Computed values

With DFT (r2SCAN), we obtain for ordered CuSn0.5Si0.5Cl6 (P-1) an energy of formation of -0.88 eV/atom.

Calculations on MgZnO2 (Pmmn) with DFT (PBEsol) (remark: without LO-TO splitting) yield a top optical phonon of 527 cm-1.

With DFT (PBEsol), we obtain for Ni5Pt2Fe7 (P4/mmm) a volume of 11.7 Å³/atom.

Calculations on Zn3Hg5S8 (Pm) with PBEsol+D3 (remark: doubtful: the gap is so narrow that the bands may be crossed or inverted) yield a theoretical smallest direct gap of 0.090 eV.

Calculations on In2BN2Sb (P3m1) with hybrid DFT (HSE06) yield a theoretical band gap of 0.00 eV.

With DFT (PBEsol), we obtain for Al5CuAgRh (P3m1) an energy of formation of -0.31 eV/atom.

Calculations on KHf2Cl6 (P-31m) with DFT-LDA yield a volume of 25.5 Å³/atom.

Calculations on A15 PtMo3 with MEAM (force field) yield a volume of 14.6 Å³/atom. In the lab, it shows a volume of 15.50 Å³/atom (diffraction).

Calculations on Ir2SrB2 (Fddd) ((001) biaxial strain, ε = +4.5%) with HSEsol yield a theoretical band gap of 0.00 eV.

With DFT (r2SCAN), we obtain for WVNb2 (P4/mmm) an elastic constant C13 of 161.3 GPa, an elastic constant C33 of 295.9 GPa, an elastic constant C44 of 10.54 GPa, a Poisson's ratio (Hill average) of 0.440, a longitudinal speed of sound in a polycrystal of 4.737 km/s and a transverse speed of sound in a polycrystal of 1.554 km/s.

With EV93, we obtain for ZnCoSr3O6 (R-3c) (ferromagnetic) a density of states within about 0.4 eV of the Fermi level of 0.326 states/eV per atom, a spin polarisation near the Fermi level of -85.41 % and a largest spin moment on one atom of 0.747 μB.

Calculations on AlSc4YN6 (P3m1) with hybrid DFT (HSE06) yield a volume of 11.3 Å³/atom.

Calculations on In4AgHf5 (P4/mmm) with PET-OMat-S (machine-learned potential) yield a lowest optical phonon at the zone centre (negative if imaginary) of 37.28 cm⁻¹.

Calculations on Zn2TlRbP2 (P-3m1) with PET-OMat-S (machine-learned potential) yield an elastic constant C44 of 12.89 GPa, a Poisson's ratio (Hill average) of 0.261, a longitudinal speed of sound in a polycrystal of 3.498 km/s, a transverse speed of sound in a polycrystal of 1.989 km/s and an elastic Debye temperature of 223.1 K.

With CHGNet 0.3.0 (machine-learned potential), we obtain for GaNiTlF6 (P312) a shear modulus (Hill average) of 9.77 GPa, a Young's modulus (Hill average) of 26.73 GPa, an elastic constant C11 of 64.79 GPa, an elastic constant C12 of 38.36 GPa, an elastic constant C13 of 22.81 GPa and an elastic constant C33 of 33.63 GPa.

Calculations on Ti2MoNbO8 (C222) ((001) biaxial strain, ε = -4.5%) with DFT (r2SCAN) (remark: doubtful: the average over energy may be far from the value at the Fermi level itself, and can even change the other way) yield a density of states within about 0.4 eV of the Fermi level of 0.223 states/eV per atom.